Simulation summary

BiO4Pd2 in P-1, triclinic, Pt atom occupying a Pd lattice site (Pt_Pd) (site 3 of 4), 1 of 8 replaced by DFT (LDA) (remark: doubtful: it includes the strain energy of another functional's geometry) -> ΔE_sub 0.06 eV
IrScY in Pnma, orthorhombic by DFT-PBEsol -> lowest q = 0 optical phonon frequency ν_opt (minus sign if imaginary) 38.68 1/cm
Cd4SeTe3 in Pc, monoclinic, neutral Te vacancy (V_Te) (site 2 of 3), 32-atom supercell by DD-r2SCANH (remark: doubtful: the step to a band edge, which was taken from another method's bands, may not hold here) -> calculated largest gap near EF 2.031 eV, calculated E_LUMO − E_HOMO 2.031 eV
BaBr2HgO2Pb in Cm, monoclinic, (010) face, 4.1-Å-thick slab by r2SCAN+rVV10 -> E_vac − E_CBM 2.59 eV
O3SeSr in P2_1/m, monoclinic, (001) face, 18.7-Å-thick slab by WC -> VBM depth below vacuum 5.33 eV
wurtzite-stannite CdCu2GeS4 in Pmn2_1, orthorhombic, Br atom occupying a S lattice site (Br_S) (site 2 of 3), 1 of 16 replaced by PBEsol+D3(BJ) (remark: doubtful: it includes the strain energy of another functional's geometry) -> ΔE_sub 1.08 eV
AlCuV2 in P4/mmm, tetragonal, neutral antisite Al on the vanadium sublattice (Al_V), 32-atom supercell by hybrid DFT (HSE06) -> DOS within ~0.4 eV of EF 0.535 states/eV per atom
m-O2Zr by DD-RSH-CAM -> calculated largest gap near EF 6.304 eV, calculated E_LUMO − E_HOMO 6.304 eV; vs experiment: band gap = 5.5 eV